Computed values

LDA run on BaMgIn2Ga2 in P-3m1 finished: density of electronic states g(E) within roughly 0.4 eV on either side of the Fermi level = 0.500 states/eV per atom
rMS-RPBEl run on Ni3GeTe2 in P6_3/mmc, 2D form, 2-layer slab finished: work function Φ = 4.14 eV
PBEsol run on Mo2Ru3Ni in P-6m2, (11-20) facet, 5.4 Å thick film finished: surface energy σ = 2.99 J m⁻²
HSE06 run on MnPd3Al4 in P4/mmm, (110) surface, 4.2 Å film finished: density of electronic states g(E) within roughly 0.2 eV on either side of the Fermi level = 0.276 states/eV per atom, DOS spin polarization near E_F = -15.24 %, highest spin moment of any atom = 4.027 Bohr magnetons
HSE06 run on L21 MnPd2Sn, (110) facet, 6.7 Å thick film (remark: doubtful: it includes the strain energy of another functional's geometry) finished: surface energy σ = 1.07 J m⁻²
PBEsol+DMFT run on ilmenite-type nickel titanate, substitutional cadmium impurity at the nickel site (Cd_Ni), 1/8 substitution (remark: not the ground state) finished: largest screened d-shell local moment in the paramagnetic phase = 1.864 Bohr magnetons, largest instantaneous d-electron local moment = 1.905 Bohr magnetons
LDA run on rutile-type silica, substitutional magnesium impurity at the silicon site (Mg_Si), 1/16 substitution finished: calculated largest energy gap near the Fermi level = 5.392 eV, calculated ε(lowest unoccupied) − ε(highest occupied) = 0.000 eV [measured: undoped SiO2 (P42/mnm): optical gap = 8.75 eV (single crystal, 290 K, optical absorption threshold)]
r2SCAN run on In2F3 in C2/m, (010) facet, 4.3 Å thick film finished: average nearest-neighbor distance ⟨d_NN⟩ = 2.156 Å, separation of the film's two opposite outermost atomic planes = 2.881 Å, shortest interatomic distance = 2.055 Å
r2SCAN run on PtCu in Pm-3m (remark: doubtful: the average over energy may be far from the value at the Fermi level itself, and can even change the other way) finished: density of electronic states g(E) within roughly 0.4 eV on either side of the Fermi level = 1.146 states/eV per atom
SevenNet-l3i5+D3(BJ) (machine-learned potential) run on Ga2Te5 in Cmc21 (remark: without LO-TO splitting) finished: highest Γ-point phonon frequency = 232 cm-1
LDA run on NbSn2PtTe4Se4 in P2/m (remark: doubtful: it includes the strain energy of another functional's geometry) finished: enthalpy of formation = -0.29 eV per atom
HSE06 run on CaZnGe in P6_3/mmc, (11-20) facet, 8.5 Å thick film finished: calculated minimum direct energy gap = 0.593 eV
r²SCAN+rVV10 run on HfZr2Ga2 in P4/mbm, (100) facet, 10.8 Å thick film finished: surface energy σ = 2.43 J m⁻²
HSE06 run on TaMoS2Te2, W substituting for Ta in a sheet, 1 in 6 (remark: doubtful) finished: work function Φ = 4.94 eV
HSE06 run on La3AgAl3Ge2 in P31m, neutral germanium self-interstitial (Ge_i), supercell size: 27 atoms finished: density of electronic states g(E) within roughly 0.4 eV on either side of the Fermi level = 0.329 states/eV per atom
PBEsol run on ditantalum silicide in I4/mcm, substitutional cadmium impurity at the tantalum site (Cd_Ta), 1/16 substitution finished: density of electronic states g(E) within roughly 0.4 eV on either side of the Fermi level = 0.565 states/eV per atom
LDA run on In6NP5 in P3m1, neutral oxygen interstitial (O_i), 36-atom cell, chemical potentials of the pure elements finished: E_form = -1.39 eV
r2SCAN run on Sr2Zn2Sb2O in P6_3/mmc, neutral strontium self-interstitial (Sr_i), supercell size: 42 atoms finished: displacement d_max of the most displaced host atom = 0.510 Å
HSE06+D3(BJ) run on AgCN4H4 in P-1, neutral N-on-Ag antisite, 40-atom host supercell, chemical potentials taken from the elemental phases (remark: doubtful: it includes the strain energy of another functional's geometry) finished: E_form = 3.74 eV
optB86b-vdW run on Zr3CoBi in P21/m finished: density of electronic states g(E) within roughly 0.2 eV on either side of the Fermi level = 0.860 states/eV per atom
optB88-vdW run on La4PtSeS2 in P2/m finished: density of electronic states g(E) within roughly 0.4 eV on either side of the Fermi level = 0.609 states/eV per atom
SCAN run on Hf2TaZr3GaBi2 in Amm2 (remark: doubtful: the reference from which the result counts may be unsound) finished: ΔE_mix vs. P-62m Hf3Zr3GaBi2 and P-62m Ta3Zr3GaBi2 = -4.084 meV/atom
r2SCAN run on 2H-copper aluminum oxide in P6_3/mmc, substitutional phosphorus impurity at the oxygen site (P_O), 1/16 substitution (remark: doubtful) finished: substitution energy E_sub = 8.08 eV
r²SCAN+D3(BJ)-ATM run on ZrPd2O6 in P-31m, Ag substituting for Pd, 1 in 6 finished: substitution energy E_sub = 2.71 eV
PBEsol+DMFT run on Fe2CoNi4 in I4/mmm finished: largest screened d-shell local moment in the paramagnetic phase = 2.064 Bohr magnetons, largest instantaneous d-electron local moment = 2.523 Bohr magnetons
r²SCAN+SOC run on BaPd2Ag4 in I4/mmm, neutral silver-site vacancy (V_Ag), 28-atom cell, chemical potentials of the pure elements (remark: doubtful: it includes the strain energy of another functional's geometry) finished: E_form = 0.33 eV
PBEsol run on TaCo2NiSi5, (11-20)-oriented film, thickness: approx. 8 Å, indexing: ordered cell, substitution: Pt for outermost Co finished: work function Φ = 4.73 eV
rev-vdW-DF2 run on Zr8Al4CN3 in P-3m1, substitutional silicon impurity at the aluminum site (Si_Al) (site 2 of 2), 1/12 substitution finished: density of electronic states g(E) within roughly 0.4 eV on either side of the Fermi level = 0.377 states/eV per atom
revTPSS run on MgLaPd in P-62m finished: density of electronic states g(E) within roughly 0.4 eV on either side of the Fermi level = 0.747 states/eV per atom
PBEsol+SOC run on Rb2Cs2Au8AsP3 in C222 finished: calculated bandgap energy = 1.06 eV
MACE-MPA-0 (machine-learned potential) run on MgSc2GeO6 in R3 finished: enthalpy of formation = -2.95 eV per atom
HISS run on Ti4IrCu, (110)-oriented film, approximately 8 Å thick, with Li on the outermost Cu sites finished: net magnetic moment μ = 0.35 μB/atom